Calculated properties

ScPdCoIn in F-43m was studied in PBEsol, where its volume equals 15.8 Å³ per atom.
Y2Zn2Te in P-6m2 was studied in PET-OMat-S (machine-learned potential), where its volume equals 24.6 Å³ per atom.
Within r2SCAN+SOC, LaPdGa2Si in I4mm is found to have a volume of 19.4 Å³ per atom.
Ti₃Cu₂Al₃ in P3m1 was studied in PBEsol, where its volume equals 15.3 Å³ per atom.
SrCaMgN₆C₆O₆ in R3 was studied in MACE-MPA-0 (machine-learned potential), where its volume equals 10.7 Å³ per atom.
Cu₃AsTe₄ in I4̄2m (uniaxial [100] strain of -1%) was studied in PBEsol, where its volume equals 25.8 Å³ per atom.
YC6 in R-3m was studied in HSE06, where its volume equals 10.1 Å³ per atom.
Within r2SCAN+rVV10, Ta₂Mn in I4/mmm is found to have a volume of 15.4 Å³ per atom.
YScV₂O₈ in I4̄ was studied in r2SCAN+D3(BJ), where its volume equals 11.0 Å³ per atom.
Ga₅In₂As₄Sb₃ in R3m was studied in PBEsol, where its volume equals 26.8 Å³ per atom.
In experiments on Ag (Fm-3m), the volume is 17.05 Å³/atom (293 K, diffraction). Ag in Fm-3m was studied in LAK, where its volume equals 19.3 Å³ per atom.
ordered LaSn₀.₂₅Ge₀.₇₅ in Cm (under biaxial strain of -2% in the (010) plane) was studied in r2SCAN, where its volume equals 27.7 Å³ per atom.
In the lab, InN (P63mc) shows a volume of 15.39 Å³/atom (diffraction). zinc-blende InN was studied in r2SCAN, where its volume equals 15.7 Å³ per atom.
Within vdW-DF-C09, SrPtWO₆ in P312 is found to have a volume of 14.0 Å³ per atom.
Within r2SCAN, InNbF₆ in Fm3̄m is found to have a volume of 25.3 Å³ per atom.
Cd2SnZn2Te5 in Imm2 was studied in r2SCAN, where its volume equals 34.3 Å³ per atom.
Ta₃V₂CN₄ in P3m1 was studied in LDA, where its volume equals 9.8 Å³ per atom.
Experimentally, unstrained VB2 (P6/mmm) has a volume of 7.93 Å³/atom (295 K, diffraction). Within PBEsol, VB₂ in R3̄m (uniaxial [0001] strain of -1.6%) is found to have a volume of 8.1 Å³ per atom.
Within r2SCAN, 211 MAX phase Zr₂AlC is found to have a volume of 17.4 Å³ per atom.
IrRhPt10 in I4/mmm was studied in MACE-MPA-0 (machine-learned potential), where its volume equals 15.4 Å³ per atom.
SrCaCdAsSb in Cmc2₁ was studied in r2SCAN, where its volume equals 29.6 Å³ per atom.
TiPtS2Se2 in P-3m1 (at 6 GPa) was studied in r2SCAN+D3(BJ), where its volume equals 18.1 Å³ per atom.
Pb₃Zn₂SeTe₄ in R3m was studied in HSE06, where its volume equals 37.2 Å³ per atom.
W₂TiB₂ in P4/mbm was studied in MS1, where its volume equals 11.2 Å³ per atom.
Within HISS, Ca2AgPt3 in R-3m is found to have a volume of 19.4 Å³ per atom.
FePtNi in I4mm (under biaxial strain of +1.6% in the (110) plane) was studied in LDA, where its volume equals 12.2 Å³ per atom.
PdCu₄Sb in F4̄3m (4 GPa) was studied in PBEsol, where its volume equals 13.2 Å³ per atom.
Within MACE-MPA-0+D3(BJ) (machine-learned potential), ordered BeTe₀.₇₅S₀.₂₅ in Pm is found to have a volume of 21.2 Å³ per atom.
Within r2SCAN+D3(BJ), InGaAlAs₃ in P3m1 (uniaxial [0001] strain of -3%) is found to have a volume of 23.9 Å³ per atom.
Zn₄SnS₅ in I4/mmm was studied in LDA, where its volume equals 16.9 Å³ per atom.
Within r2SCAN, Sn3SSeTe in Cm is found to have a volume of 28.8 Å³ per atom.
ordered Cd₀.₅Zn₀.₅S in P3m1 was studied in r2SCAN, where its volume equals 22.4 Å³ per atom.